DFT results

- V3Zn6AlGa2 (C2/m): GGA-PBEsol volume 13.5 Å³ per atom
- V2Ru (I4/mmm): DFT-LDA volume 12.6 Å³ per atom
- LiCuAl<sub>2</sub>S<sub>4</sub> (I-4, #82): r²SCAN volume 18.9 Å³ per atom
- RbAlSbH (P3m1, #156): r²SCAN volume 26.8 Å³ per atom
- BaSrTe<sub>2</sub> (P4/mmm, #123), -1% uniaxial strain along [001]: PET-OMat-S (machine-learned potential) volume 41.2 Å³ per atom
- Ga<sub>2</sub>Al<sub>4</sub>N<sub>3</sub>P<sub>3</sub> (Cm, #8): r²SCAN volume 15.1 Å³ per atom
- Y<sub>2</sub>AgAuTe (P-6m2, #187), at 6 GPa: MACE-MPA-0 (machine-learned potential) volume 24.6 Å³ per atom
- Al2GaInN4 (C2/m, #12): GGA-PBEsol volume 9.7 Å³ per atom
- BaCaZn (I4mm, #107): rMS-RPBEl volume 37.8 Å³ per atom
- Be<sub>2</sub>SiCN<sub>4</sub> (I2<sub>1</sub>2<sub>1</sub>2<sub>1</sub>, #24): GGA-PBEsol volume 7.5 Å³ per atom
- 2H-SnS<sub>2</sub> (P-3m1, #164), +0.8% biaxial strain in the (10-10) plane: rVV10 volume 23.9 Å³ per atom
- Cs<sub>4</sub>BeAs<sub>2</sub> (R-3m, #166): SevenNet-l3i5 (machine-learned potential) volume 45.9 Å³ per atom
- Ba2ZrTiN4 (P4mm), +2.4% biaxial strain in the (001) plane: DFT-LDA volume 16.6 Å³ per atom
- 10H-SiC (P3m1), +0.5% biaxial strain in the (10-10) plane: MEAM (force field) volume 10.4 Å³ per atom [lab value: unstrained SiC (P3m1): volume 10.34 Å³/atom (diffraction)]
- CsRbBr2F2 (I4mm), at 3 GPa: B3LYP+SOC volume 27.3 Å³ per atom
- MgCd3STe3 (R3m): GGA-PBEsol volume 31.4 Å³ per atom